We ran DFT (LDA) on Pb4CGe3 (Amm2) and found that its volume is 26 Å³/atom.

We ran PBE+D3(BJ) on Al2NP (P-6m2) and found that its volume is 19 Å³/atom.

We ran DFT (LDA) on HfWN2 (P-6m2) and found that its volume is 10 Å³/atom.

When 2H graphite (C) ((0001) in-plane biaxial strain of -1%) is calculated with DFT (LDA), the volume is 8 Å³/atom. As measured, unstrained C (P63/mmc) has a volume of 8.82 Å³/atom (diffraction).